Relaxed structures from a DFT study of interstitial Ar in Sc2O3 (Ia-3)

They can include metastable forms and reference structures, such as a clean host or a free molecule. Learned potentials proposed many of the starting structures, and made any amorphous part.

A periodic cell (ArO48Sc32), relaxed in r2SCAN with forces of up to 0.11 eV/Å left:
81
Lattice="0 0 -9.8336 0 9.8336 0 9.8336 0 0" pbc="T T T"
O 3.831 1.427 -9.274
O 6.293 3.64 -8.922
O 1.392 6.248 -8.918
O 8.447 8.568 -8.907
O 5.829 6.316 -8.56
O 8.859 1.416 -8.536
O 3.531 3.978 -8.524
O 3.999 8.431 -8.522
O 6.251 0.92 -8.446
O 0.586 3.819 -8.427
O 8.495 5.913 -8.449
O 1.302 8.853 -8.42
Ar 1.682 1.669 -8.167
Sc 4.923 2.424 -7.816
Sc 9.815 7.382 -7.719
Sc 7.74 0.004 -7.372
Sc 2.027 4.926 -7.415
Sc 6.985 4.938 -7.405
Sc 2.852 9.595 -7.207
Sc 9.609 2.621 -6.983
Sc 4.938 7.328 -7.009
O 3.974 1.307 -6.312
O 8.449 4.069 -6.252
O 3.6 5.822 -6.331
O 6.212 8.877 -6.325
O 5.819 3.506 -6.241
O 0.917 6.292 -6.199
O 8.874 8.431 -6.191
O 1.414 0.581 -6.016
O 1.314 3.531 -5.864
O 6.29 6.188 -5.859
O 8.429 1.316 -5.841
O 3.592 8.443 -5.764
Sc 4.875 4.874 -4.964
Sc 2.425 2.026 -4.915
Sc 7.328 2.831 -4.905
Sc 9.823 4.913 -4.881
Sc 2.434 6.983 -4.898
Sc 7.373 7.702 -4.923
Sc 4.961 9.823 -4.925
Sc 9.802 9.818 -4.849
O 6.316 1.28 -4.01
O 3.505 3.599 -4.021
O 8.437 6.19 -3.984
O 1.391 8.495 -3.925
O 3.981 6.289 -3.65
O 0.921 1.393 -3.589
O 8.879 3.512 -3.63
O 5.856 8.437 -3.648
O 3.64 0.918 -3.548
O 6.189 3.978 -3.55
O 1.278 5.828 -3.524
O 8.526 8.843 -3.49
Sc 4.937 2.435 -2.853
Sc 9.826 7.373 -2.799
Sc 2.832 4.936 -2.512
Sc 7.702 4.914 -2.468
Sc 2.121 9.816 -2.455
Sc 7.04 9.825 -2.465
Sc 0.005 2.467 -2.1
Sc 4.916 7.374 -2.137
O 8.57 0.932 -1.392
O 4.07 3.593 -1.394
O 1.314 4.001 -1.413
O 6.191 5.854 -1.404
O 3.648 8.875 -1.405
O 5.917 1.392 -1.346
O 8.843 6.347 -1.314
O 0.932 8.448 -1.27
O 1.417 1.305 -0.982
O 8.433 3.647 -0.966
O 3.514 6.212 -0.961
O 6.349 8.526 -0.996
Sc 2.622 2.863 -0.233
Sc 7.383 2.119 -0.024
Sc 4.915 4.96 -0.018
Sc 9.818 4.988 -0.035
Sc 7.373 7.039 -0.015
Sc 2.468 7.74 0
Sc 4.989 9.805 -0.021
Sc 9.828 9.829 -0.011

A periodic cell (ArO48Sc32, charge +2), relaxed in r2SCAN with forces of up to 0.24 eV/Å left:
81
Lattice="0 0 -9.8336 0 9.8336 0 9.8336 0 0" pbc="T T T"
Sc 7.409 7.013 -9.831
O 1.475 6.167 -8.998
O 3.542 1.275 -8.941
O 6.294 3.608 -8.906
O 8.515 8.525 -8.851
O 1.434 8.925 -8.685
O 8.846 1.398 -8.597
O 0.923 3.496 -8.581
O 4.028 8.415 -8.579
O 3.62 3.957 -8.468
O 8.573 5.793 -8.522
O 5.877 6.3 -8.53
O 6.198 0.913 -8.418
Sc 0.294 7.399 -7.978
Sc 4.882 2.459 -7.748
Sc 2.866 9.776 -7.486
Sc 7.71 0.058 -7.411
Sc 2.1 4.866 -7.404
Sc 6.991 4.896 -7.417
Sc 9.707 2.52 -7.098
Sc 4.895 7.343 -7.023
O 0.16 9.279 -6.59
O 1.04 0.658 -6.538
O 8.501 4.01 -6.319
O 3.585 5.837 -6.334
O 0.984 6.288 -6.294
Ar 8.442 7.292 -6.315
O 3.816 1.408 -6.25
O 5.807 3.496 -6.229
O 6.269 8.851 -6.175
O 8.361 1.315 -5.869
O 1.321 3.516 -5.909
O 3.521 8.548 -5.902
O 6.163 6.146 -5.797
Sc 4.867 0.065 -4.957
Sc 2.429 7.051 -4.953
Sc 2.464 2.154 -4.869
Sc 7.308 2.83 -4.921
Sc 4.821 4.867 -4.946
Sc 9.812 4.877 -4.914
Sc 9.681 0.111 -4.689
Sc 6.913 7.556 -4.537
O 6.268 1.305 -3.986
O 3.45 3.619 -3.969
O 1.296 8.575 -4.005
O 8.346 6.143 -3.925
O 0.937 1.436 -3.66
O 8.871 3.501 -3.652
O 1.257 5.861 -3.575
O 3.967 6.311 -3.641
O 8.367 8.808 -3.624
O 3.602 0.965 -3.541
O 6.149 3.978 -3.527
O 5.599 8.56 -3.512
Sc 4.893 2.467 -2.795
Sc 9.785 7.337 -2.843
Sc 2.779 4.926 -2.468
Sc 2.105 9.82 -2.488
Sc 6.952 0.042 -2.44
Sc 7.685 4.869 -2.437
Sc 9.825 2.483 -2.118
Sc 4.869 7.347 -2.044
O 8.532 0.923 -1.47
O 1.283 3.964 -1.434
O 6.203 5.863 -1.392
O 0.906 8.428 -1.363
O 3.62 8.91 -1.41
O 5.836 1.404 -1.285
O 3.964 3.536 -1.299
O 8.893 6.293 -1.307
O 1.38 1.282 -0.992
O 8.434 3.596 -0.952
O 3.53 6.178 -0.965
O 6.327 8.546 -0.928
Sc 9.822 0.01 -0.08
Sc 2.504 7.731 -0.126
Sc 7.355 2.115 -0.03
Sc 2.45 2.789 -0.038
Sc 4.912 4.904 -0.009
Sc 9.818 4.89 -0.042
Sc 4.931 9.82 -0.016

A periodic cell (ArO48Sc32, charge -2), relaxed in r2SCAN with forces of up to 0.23 eV/Å left:
81
Lattice="0 0 -9.8336 0 9.8336 0 9.8336 0 0" pbc="T T T"
Sc 4.864 4.908 -9.78
O 1.436 6.221 -8.967
O 3.538 1.281 -8.913
O 6.27 3.578 -8.889
O 8.504 8.481 -8.945
O 8.48 5.624 -8.655
O 8.895 1.387 -8.572
O 0.935 3.523 -8.575
O 1.397 8.979 -8.594
O 5.834 6.289 -8.469
O 3.996 8.436 -8.547
O 6.222 0.905 -8.434
O 3.602 3.937 -8.403
Sc 0.212 7.502 -7.873
Sc 4.913 2.427 -7.733
Sc 2.802 0.04 -7.384
Sc 6.939 4.834 -7.402
Sc 2.091 4.938 -7.389
Sc 7.789 9.822 -7.345
Sc 9.82 2.488 -7.053
Sc 4.879 7.373 -6.984
Ar 8.199 6.804 -6.522
O 9.437 8.89 -6.52
O 1.329 1.06 -6.336
O 8.52 3.984 -6.324
O 3.558 5.87 -6.312
O 0.968 6.34 -6.262
O 3.967 1.424 -6.222
O 5.828 3.501 -6.204
O 6.264 8.858 -6.228
O 8.403 1.345 -5.862
O 1.382 3.665 -5.875
O 3.498 8.587 -5.874
O 6.049 6.168 -5.768
Sc 4.932 0.061 -4.955
Sc 9.81 0.069 -4.92
Sc 2.448 2.145 -4.924
Sc 7.35 2.833 -4.913
Sc 0.013 4.906 -4.911
Sc 2.426 7.057 -4.934
Sc 4.867 4.94 -4.81
Sc 6.997 7.536 -4.483
O 6.307 1.315 -3.978
O 8.514 6.197 -4.015
O 1.361 8.582 -3.989
O 3.456 3.63 -3.915
O 8.877 3.541 -3.655
O 3.608 0.979 -3.556
O 0.952 1.443 -3.637
O 3.857 6.326 -3.613
O 8.44 8.871 -3.605
O 6.156 3.91 -3.5
O 1.265 5.866 -3.538
O 5.594 8.659 -3.514
Sc 9.797 7.399 -2.859
Sc 4.887 2.45 -2.784
Sc 2.127 0.011 -2.484
Sc 6.972 0.013 -2.451
Sc 7.616 5.044 -2.543
Sc 2.77 4.931 -2.447
Sc 9.799 2.484 -2.141
Sc 5.056 7.238 -2.144
O 8.532 0.923 -1.429
O 1.285 3.939 -1.437
O 3.624 8.942 -1.392
O 5.845 1.385 -1.278
O 3.952 3.513 -1.258
O 8.907 6.319 -1.344
O 0.933 8.449 -1.339
O 6.209 5.709 -1.2
O 1.376 1.292 -0.967
O 8.431 3.591 -0.971
O 3.539 6.187 -0.939
O 6.322 8.506 -0.911
Sc 9.824 0.01 -0.066
Sc 9.811 4.895 -0.083
Sc 2.528 7.757 -0.092
Sc 7.378 2.111 -0.014
Sc 2.443 2.787 -0.003
Sc 7.4 6.947 -0.004
Sc 4.937 9.788 -0.003

A periodic cell (ArO48Sc32, charge -1, atomic moments summing to 0.7 μB), relaxed in r2SCAN with forces of up to 0.24 eV/Å left:
81
Lattice="0 0 -9.8336 0 9.8336 0 9.8336 0 0" pbc="T T T"
Sc 4.873 4.911 -9.8
Sc 4.942 9.794 -9.826
O 1.429 6.22 -8.962
O 3.539 1.283 -8.92
O 6.27 3.581 -8.913
O 8.5 8.48 -8.935
O 8.472 5.615 -8.662
O 8.895 1.386 -8.57
O 0.935 3.521 -8.576
O 1.393 8.981 -8.583
O 5.845 6.285 -8.471
O 4.004 8.437 -8.543
O 6.221 0.906 -8.435
O 3.606 3.95 -8.423
Sc 0.211 7.506 -7.861
Sc 4.908 2.426 -7.749
Sc 2.805 0.042 -7.384
Sc 6.946 4.818 -7.422
Sc 2.082 4.932 -7.398
Sc 7.792 9.828 -7.343
Sc 9.82 2.483 -7.051
Sc 4.884 7.371 -6.979
Ar 8.198 6.774 -6.513
O 9.417 8.874 -6.501
O 1.326 1.052 -6.333
O 8.517 3.984 -6.321
O 3.557 5.861 -6.324
O 0.968 6.339 -6.253
O 3.97 1.425 -6.225
O 5.82 3.501 -6.218
O 6.279 8.848 -6.206
O 8.403 1.346 -5.854
O 1.375 3.665 -5.87
O 3.509 8.584 -5.871
O 6.037 6.174 -5.715
Sc 4.923 0.073 -4.954
Sc 9.809 0.068 -4.914
Sc 2.438 2.135 -4.926
Sc 7.35 2.839 -4.919
Sc 0.008 4.911 -4.916
Sc 4.815 4.886 -4.888
Sc 2.432 7.057 -4.933
Sc 7.007 7.57 -4.502
O 6.302 1.33 -3.973
O 8.466 6.176 -3.963
O 1.366 8.577 -3.985
O 3.45 3.624 -3.925
O 8.88 3.533 -3.651
O 0.957 1.436 -3.633
O 3.903 6.309 -3.623
O 8.443 8.864 -3.59
O 3.615 0.976 -3.549
O 6.152 3.96 -3.518
O 1.269 5.872 -3.542
O 5.61 8.647 -3.517
Sc 4.89 2.464 -2.789
Sc 9.805 7.394 -2.847
Sc 2.126 0.009 -2.484
Sc 6.981 0.036 -2.45
Sc 2.777 4.93 -2.453
Sc 7.664 4.961 -2.49
Sc 9.818 2.473 -2.138
Sc 4.981 7.3 -2.116
O 8.536 0.929 -1.427
O 1.288 3.944 -1.44
O 3.635 8.914 -1.397
O 5.846 1.394 -1.278
O 3.96 3.526 -1.268
O 6.197 5.765 -1.272
O 8.899 6.32 -1.337
O 0.937 8.446 -1.332
O 1.383 1.288 -0.965
O 8.428 3.6 -0.987
O 3.534 6.197 -0.942
O 6.331 8.52 -0.928
Sc 9.827 0.011 -0.063
Sc 9.826 4.902 -0.073
Sc 2.515 7.756 -0.07
Sc 7.382 2.105 -0.01
Sc 2.444 2.791 -0.009
Sc 7.397 6.958 -0.002

A periodic cell (ArO48Sc32, charge +1, atomic moments summing to 0.9 μB), relaxed in r2SCAN with forces of up to 0.14 eV/Å left:
81
Lattice="0 0 -9.8336 0 9.8336 0 9.8336 0 0" pbc="T T T"
Sc 4.899 4.911 -9.832
Sc 4.935 9.814 -9.813
O 1.463 6.184 -8.981
O 3.536 1.281 -8.91
O 6.291 3.602 -8.913
O 8.488 8.502 -8.899
O 8.882 1.393 -8.571
O 0.939 3.509 -8.568
O 8.538 5.709 -8.606
O 1.386 8.943 -8.593
O 5.871 6.293 -8.499
O 4.003 8.434 -8.541
O 6.213 0.917 -8.418
O 3.627 3.966 -8.449
Sc 0.227 7.401 -7.951
Sc 4.895 2.449 -7.743
Sc 2.812 0.007 -7.399
Sc 7.749 0.041 -7.39
Sc 2.096 4.899 -7.392
Sc 6.974 4.854 -7.423
Sc 9.795 2.494 -7.052
Sc 4.886 7.354 -6.996
Ar 8.285 6.94 -6.452
O 9.641 8.95 -6.544
O 1.251 0.96 -6.35
O 8.51 4.003 -6.316
O 3.573 5.856 -6.327
O 0.973 6.317 -6.273
O 3.936 1.413 -6.221
O 5.821 3.51 -6.227
O 6.317 8.851 -6.181
O 8.386 1.325 -5.862
O 1.356 3.626 -5.863
O 3.53 8.565 -5.871
O 6.083 6.173 -5.713
Sc 4.892 0.067 -4.942
Sc 2.44 2.128 -4.918
Sc 7.333 2.832 -4.92
Sc 4.801 4.861 -4.926
Sc 9.823 4.901 -4.913
Sc 2.426 7.055 -4.936
Sc 9.787 0.126 -4.797
Sc 6.985 7.613 -4.564
O 6.287 1.307 -3.97
O 1.341 8.579 -3.979
O 3.446 3.61 -3.943
O 8.355 6.176 -3.914
O 0.962 1.443 -3.62
O 8.88 3.516 -3.648
O 1.251 5.875 -3.554
O 3.941 6.311 -3.618
O 8.424 8.855 -3.648
O 3.613 0.954 -3.542
O 6.152 3.972 -3.522
O 5.64 8.546 -3.509
Sc 4.888 2.465 -2.792
Sc 9.794 7.368 -2.836
Sc 2.113 -0.001 -2.471
Sc 2.776 4.926 -2.463
Sc 6.975 0.044 -2.434
Sc 7.691 4.877 -2.445
Sc 9.83 2.474 -2.117
Sc 4.859 7.354 -2.043
O 8.536 0.92 -1.44
O 1.292 3.948 -1.436
O 6.192 5.854 -1.39
O 3.622 8.916 -1.383
O 5.842 1.397 -1.275
O 3.97 3.537 -1.283
O 8.897 6.3 -1.321
O 0.917 8.436 -1.329
O 1.384 1.284 -0.961
O 8.434 3.592 -0.96
O 3.521 6.192 -0.939
O 6.317 8.539 -0.928
Sc 9.827 0.012 -0.058
Sc 0.003 4.887 -0.06
Sc 2.503 7.749 -0.069
Sc 7.372 2.102 -0.011
Sc 2.453 2.794 -0.013
Sc 7.399 6.988 -0.012

A periodic cell (ArO48Sc32, charge +2), relaxed in r2SCAN with forces of up to 0.28 eV/Å left:
81
Lattice="0 0 -9.8336 0 9.8336 0 9.8336 0 0" pbc="T T T"
Sc 7.425 2.055 -9.819
Sc 2.46 2.745 -9.825
Sc 5.199 4.595 -9.785
Sc 9.82 4.906 -9.821
Sc 7.363 6.984 -9.809
Sc 2.248 8.011 -9.715
Sc 5.038 9.806 -9.69
O 1.363 6.287 -8.884
O 8.373 8.525 -8.891
O 3.548 1.256 -8.84
O 6.437 3.515 -8.78
O 5.826 6.184 -8.565
O 8.89 1.384 -8.53
O 0.974 3.537 -8.543
O 3.702 3.94 -8.46
O 3.936 8.37 -8.54
O 6.226 0.927 -8.374
O 8.532 5.834 -8.422
O 1.196 8.982 -8.381
Sc 9.791 7.345 -7.705
Sc 4.916 2.402 -7.645
Sc 2.125 4.901 -7.359
Sc 7.061 4.887 -7.309
Sc 2.816 9.811 -7.32
Sc 7.732 9.812 -7.339
Sc 0.014 2.445 -7.029
Sc 4.897 7.3 -7.03
O 1.286 0.912 -6.309
O 8.558 3.939 -6.296
O 3.63 5.805 -6.263
O 6.195 8.833 -6.346
O 3.988 1.323 -6.188
O 5.877 3.476 -6.17
O 0.946 6.287 -6.208
O 8.899 8.422 -6.205
O 8.447 1.267 -5.853
O 1.409 3.607 -5.845
O 6.308 6.163 -5.845
O 3.53 8.487 -5.835
Sc 2.439 2.016 -4.952
Sc 7.415 7.69 -4.971
Sc 7.389 2.755 -4.895
Sc 4.954 4.843 -4.926
Sc 9.814 4.896 -4.943
Sc 2.442 6.995 -4.89
Sc 4.917 9.777 -4.928
Sc 9.806 9.809 -4.919
O 3.575 3.48 -4.087
O 6.314 1.222 -3.965
O 8.421 6.176 -3.979
O 1.327 8.498 -4.013
O 5.916 8.379 -3.697
O 0.908 1.395 -3.639
O 8.9 3.507 -3.627
O 3.609 0.854 -3.539
O 6.211 3.914 -3.497
O 1.266 5.804 -3.538
O 3.942 6.125 -3.525
O 8.531 8.868 -3.527
Sc 4.935 2.351 -2.806
Sc 9.796 7.351 -2.808
Sc 2.692 4.607 -2.742
Sc 1.995 0.011 -2.53
Sc 7.753 4.86 -2.472
Sc 7.031 9.809 -2.461
Sc 5.164 7.245 -2.318
Sc 9.807 2.447 -2.094
O 3.413 8.278 -1.894
O 8.514 0.922 -1.407
O 1.285 3.96 -1.396
O 6.189 5.748 -1.377
O 3.969 3.489 -1.343
O 8.862 6.282 -1.278
O 0.811 8.481 -1.278
O 5.872 1.358 -1.235
O 6.225 8.474 -0.983
O 3.363 9.489 -1.038
O 1.307 1.311 -0.918
O 8.433 3.606 -0.915
Ar 3.29 5.962 -0.679
Sc 9.742 0.03 -0.006

A periodic cell (ArO48Sc32, charge +2), relaxed in r2SCAN with forces of up to 0.34 eV/Å left:
81
Lattice="0 0 -9.8336 0 9.8336 0 9.8336 0 0" pbc="T T T"
Sc 0.026 4.938 -9.828
Sc 7.426 6.949 -9.748
O 1.403 6.215 -8.888
O 3.516 1.407 -8.845
O 6.228 3.49 -8.834
O 8.485 8.506 -8.825
O 3.934 8.525 -8.609
O 8.766 1.379 -8.532
O 0.912 3.523 -8.536
O 3.543 4.118 -8.476
O 5.861 6.205 -8.487
O 1.277 8.915 -8.452
O 8.576 5.811 -8.404
Ar 6.027 0.749 -8.203
Sc 0.058 7.338 -7.722
Sc 4.664 2.782 -7.58
Sc 2.785 0.014 -7.369
Sc 7.037 4.895 -7.341
Sc 2.069 4.961 -7.334
Sc 8.03 9.672 -7.186
Sc 4.937 7.371 -7.058
Sc 9.83 2.473 -7.02
O 1.288 0.955 -6.31
O 8.559 3.971 -6.283
O 3.65 5.862 -6.293
O 6.314 8.888 -6.311
O 3.964 1.432 -6.197
O 5.847 3.572 -6.16
O 0.973 6.318 -6.181
O 9.029 8.371 -6.117
O 1.401 3.634 -5.854
O 3.56 8.561 -5.891
O 8.49 1.279 -5.789
O 6.328 6.226 -5.845
Sc 0.081 0.014 -4.87
Sc 4.908 0.009 -4.907
Sc 2.469 2.142 -4.9
Sc 7.402 2.849 -4.901
Sc 0.025 4.933 -4.894
Sc 4.952 4.978 -4.868
Sc 2.498 7.045 -4.9
Sc 7.378 7.713 -4.872
O 6.287 1.354 -4.029
O 3.549 3.656 -3.973
O 8.458 6.214 -3.959
O 1.425 8.55 -3.971
O 5.851 8.498 -3.658
O 0.964 1.424 -3.626
O 8.918 3.543 -3.615
O 4.024 6.343 -3.596
O 3.639 0.962 -3.503
O 6.232 4 -3.498
O 1.318 5.876 -3.518
O 8.586 8.917 -3.537
Sc 4.915 2.501 -2.822
Sc 0.006 7.373 -2.79
Sc 7.138 0.153 -2.616
Sc 2.065 0.01 -2.5
Sc 2.829 4.947 -2.456
Sc 7.757 4.952 -2.457
Sc 0.063 2.507 -2.131
Sc 5.014 7.36 -2.105
O 3.563 8.826 -1.545
O 8.598 1.031 -1.44
O 1.306 4.012 -1.392
O 6.234 5.813 -1.354
O 5.879 1.317 -1.253
O 3.986 3.505 -1.282
O 8.948 6.286 -1.272
O 6.929 8.395 -1.335
O 0.915 8.461 -1.281
O 1.435 1.286 -0.922
O 8.464 3.666 -0.937
O 3.559 6.207 -0.937
Sc 4.498 0.122 -0.271
O 5.901 8.396 -0.263
Sc 7.464 2.213 -0.111
Sc 2.41 2.865 -0.013
Sc 4.931 4.922 -0.025
Sc 2.434 7.691 -0.02
Sc 9.816 9.823 -0.016

A periodic cell (ArO48Sc32, charge -1, atomic moments summing to 0.7 μB), relaxed in r2SCAN with forces of up to 0.20 eV/Å left:
81
Lattice="0 0 -9.8336 0 9.8336 0 9.8336 0 0" pbc="T T T"
Sc 4.886 0.015 -9.822
Sc 7.349 2.109 -9.828
Sc 2.419 2.797 -9.823
Sc 4.877 4.92 -9.799
Sc 2.355 7.726 -9.79
Sc 9.805 9.815 -9.802
O 3.489 1.3 -8.871
O 6.274 3.615 -8.919
O 1.315 6.2 -8.87
O 8.383 8.507 -8.866
O 8.487 5.705 -8.682
O 8.858 1.39 -8.545
O 0.921 3.507 -8.545
O 3.589 4.002 -8.466
O 3.928 8.456 -8.55
O 6.165 0.939 -8.417
O 5.863 6.307 -8.419
O 1.263 8.926 -8.44
Sc 4.855 2.513 -7.691
Sc 9.624 7.231 -7.622
Sc 2.754 0.01 -7.37
Sc 7.719 0.044 -7.387
Sc 7.156 4.907 -7.436
Sc 2.084 4.87 -7.325
Sc 4.795 7.458 -7.107
Sc 9.812 2.461 -7.023
O 8.486 3.822 -6.363
O 1.302 0.998 -6.315
O 3.636 5.897 -6.336
O 8.195 6.362 -6.327
O 9.101 8.711 -6.254
O 6.253 8.77 -6.313
O 4.028 1.33 -6.196
O 5.856 3.615 -6.221
O 1.015 6.345 -6.205
O 3.502 8.55 -5.855
O 8.391 1.295 -5.816
O 1.251 3.677 -5.822
Sc 9.579 5.103 -5.073
Sc 2.452 2.145 -4.985
Sc 4.409 4.471 -5.026
Ar 5.978 6.242 -4.992
Sc 7.709 7.885 -5.023
Sc 0.053 0.127 -4.877
Sc 7.305 2.802 -4.899
Sc 2.41 7.041 -4.877
Sc 4.92 9.797 -4.882
O 6.282 1.264 -3.952
O 1.401 8.585 -3.944
O 8.361 6.301 -3.807
O 3.282 3.513 -3.734
O 8.784 3.582 -3.658
O 0.951 1.464 -3.609
O 3.822 6.253 -3.574
O 5.845 8.462 -3.574
O 3.619 0.889 -3.534
O 6.041 3.911 -3.518
O 1.182 5.879 -3.528
O 8.596 8.983 -3.529
Sc 9.82 7.378 -2.766
Sc 4.854 2.42 -2.728
Sc 2.09 0.03 -2.441
Sc 7.643 4.904 -2.449
Sc 2.704 4.96 -2.392
Sc 6.996 9.814 -2.448
Sc 9.778 2.474 -2.139
Sc 4.845 7.38 -2.1
O 8.511 0.935 -1.386
O 1.246 3.936 -1.4
O 6.142 5.869 -1.368
O 3.582 8.905 -1.363
O 5.824 1.372 -1.263
O 8.869 6.314 -1.292
O 0.905 8.45 -1.264
O 3.955 3.531 -1.223
O 8.393 3.614 -0.971
O 1.343 1.288 -0.924
O 3.474 6.222 -0.872
O 6.252 8.541 -0.909
Sc 0.009 4.909 -0.056
Sc 7.351 7.013 -0.027

A periodic cell (ArO48Sc32, charge +2), relaxed in r2SCAN with forces of up to 0.30 eV/Å left:
81
Lattice="0 0 -9.8336 0 9.8336 0 9.8336 0 0" pbc="T T T"
O 6.229 3.516 -9.045
O 3.481 1.243 -8.94
O 1.38 6.188 -8.926
O 8.415 8.51 -8.928
O 8.857 1.366 -8.571
O 0.918 3.498 -8.573
O 3.914 8.402 -8.623
O 6.152 0.872 -8.479
O 3.596 3.925 -8.462
O 8.55 5.816 -8.461
O 1.256 8.871 -8.494
O 5.88 6.195 -8.447
Sc 4.862 2.392 -7.776
Sc 7.116 4.628 -7.686
Sc 9.824 7.363 -7.734
Sc 2.103 4.901 -7.442
Sc 2.745 9.824 -7.438
Sc 7.706 9.825 -7.437
Sc 4.768 7.424 -7.169
Sc 9.814 2.426 -7.083
O 1.272 0.936 -6.372
O 8.549 3.933 -6.353
O 6.172 8.786 -6.361
O 5.836 3.537 -6.294
O 3.672 5.831 -6.347
O 8.939 8.559 -6.286
O 3.948 1.379 -6.242
O 0.974 6.271 -6.239
O 8.398 1.281 -5.877
O 1.438 3.589 -5.918
O 3.463 8.53 -5.929
Ar 6.535 6.043 -5.679
Sc 0.047 0.043 -4.965
Sc 2.413 2.028 -4.957
Sc 7.331 2.791 -4.953
Sc 0.11 4.791 -4.964
Sc 4.855 9.815 -4.955
Sc 4.61 4.641 -4.908
Sc 2.429 7.016 -4.93
Sc 7.477 8.142 -4.848
O 8.814 6.557 -4.641
O 6.262 1.268 -4.021
O 1.379 8.528 -4.005
O 3.365 3.525 -3.921
O 0.909 1.42 -3.665
O 3.974 6.205 -3.682
O 3.589 0.882 -3.569
O 8.809 3.616 -3.634
O 6.079 3.927 -3.56
O 5.798 8.487 -3.643
O 1.255 5.827 -3.513
O 7.823 6.504 -3.531
O 8.587 9.072 -3.513
Sc 4.85 2.383 -2.795
Sc 9.786 7.352 -2.813
Sc 2.065 9.806 -2.49
Sc 6.962 0.013 -2.445
Sc 2.742 4.899 -2.422
Sc 7.585 4.773 -2.325
Sc 4.899 7.337 -2.156
Sc 9.797 2.438 -2.135
O 3.585 8.851 -1.453
O 8.501 0.922 -1.411
O 1.246 3.932 -1.414
O 5.8 1.347 -1.317
O 3.934 3.498 -1.294
O 6.144 5.822 -1.342
O 8.879 6.243 -1.272
O 0.884 8.416 -1.334
O 1.341 1.257 -0.978
O 3.482 6.187 -0.969
O 6.272 8.501 -0.959
O 8.412 3.563 -0.894
Sc 2.387 7.699 -0.074
Sc 4.865 9.789 -0.06
Sc 7.347 2.002 -0.041
Sc 2.409 2.76 -0.031
Sc 0.01 4.901 -0.036
Sc 4.823 4.899 -0.008
Sc 7.364 6.999 -0.006
Sc 9.795 9.799 -0.038

A periodic cell (ArO48Sc32, charge +2), relaxed in r2SCAN with forces of up to 0.27 eV/Å left:
81
Lattice="0 0 -9.8336 0 9.8336 0 9.8336 0 0" pbc="T T T"
O 3.55 1.387 -9.071
O 6.303 3.624 -8.967
O 8.411 8.533 -8.958
O 1.36 6.207 -8.932
O 8.886 1.382 -8.614
O 0.928 3.528 -8.59
O 5.845 6.304 -8.619
O 6.192 0.945 -8.459
O 3.613 4.018 -8.478
O 8.524 5.845 -8.498
O 1.239 8.915 -8.53
O 3.911 8.533 -8.446
Sc 4.924 2.521 -7.818
Sc 9.811 7.361 -7.805
Sc 2.661 0.263 -7.733
Sc 7.734 0.018 -7.457
Sc 7.038 4.868 -7.461
Sc 2.095 4.935 -7.434
Sc 5.018 7.302 -7.162
Sc 9.81 2.459 -7.096
O 1.274 0.966 -6.389
O 3.924 1.416 -6.364
O 8.536 3.968 -6.379
O 3.607 5.997 -6.338
O 8.943 8.479 -6.31
O 6.167 8.885 -6.275
O 5.832 3.496 -6.241
O 0.868 6.273 -6.237
O 6.354 6.168 -5.987
O 8.411 1.292 -5.917
O 1.388 3.642 -5.912
Ar 3.283 8.747 -5.697
Sc 5.187 0.434 -5.08
Sc 7.529 7.627 -5.108
Sc 9.817 0.023 -4.961
Sc 2.447 2.145 -4.971
Sc 7.41 2.866 -4.965
Sc 9.783 4.851 -4.971
Sc 4.929 4.952 -4.946
Sc 2.267 6.737 -4.801
O 3.53 3.653 -4.041
O 8.449 6.179 -4.038
O 1.38 8.447 -4.017
O 6.455 1.37 -3.944
O 0.969 1.372 -3.684
O 8.883 3.509 -3.674
O 3.689 0.997 -3.647
O 6.193 4.018 -3.582
O 3.901 6.278 -3.627
O 8.56 8.917 -3.62
O 1.198 5.738 -3.498
O 6.242 7.812 -3.52
O 5.186 8.853 -3.528
Sc 4.931 2.498 -2.812
Sc 9.783 7.388 -2.837
Sc 2.797 4.871 -2.466
Sc 7.702 4.926 -2.492
Sc 2.134 9.829 -2.494
Sc 7.017 9.758 -2.477
Sc 9.81 2.435 -2.168
Sc 4.824 7.341 -2.071
O 8.508 0.909 -1.467
O 1.258 3.958 -1.441
O 6.182 5.817 -1.405
O 0.925 8.44 -1.351
O 5.843 1.372 -1.326
O 3.962 3.529 -1.336
O 8.87 6.308 -1.335
O 3.566 8.908 -1.329
O 1.374 1.278 -0.988
O 8.427 3.611 -0.998
O 3.482 6.186 -0.937
O 6.266 8.531 -0.938
Sc 7.364 2.098 -0.068
Sc 2.409 2.861 -0.082
Sc 4.905 4.904 -0.058
Sc 9.803 4.904 -0.054
Sc 7.368 7.009 -0.071
Sc 9.777 9.813 -0.101
Sc 4.936 -0.001 -0.04
Sc 2.419 7.727 -0.022
